DFT results

| crystal | space group | case | functional | remark | result | measured |
|---|---|---|---|---|---|---|
| monoclinic zinc metavanadate | C2 | +1.6% biaxial strain in the (001) plane | PBE0 | doubtful: this method may have relaxed the cell to another structure than the given one | calculated minimum direct energy gap 4.842 eV | unstrained ZnV2O6 (C2/m): smallest direct gap = 2.6 eV (powder, diffuse reflectance) |
| Mg2Co | P6222 | - | GGA-PBEsol | - | magnetic moment per atom 0.32 μB/atom | - |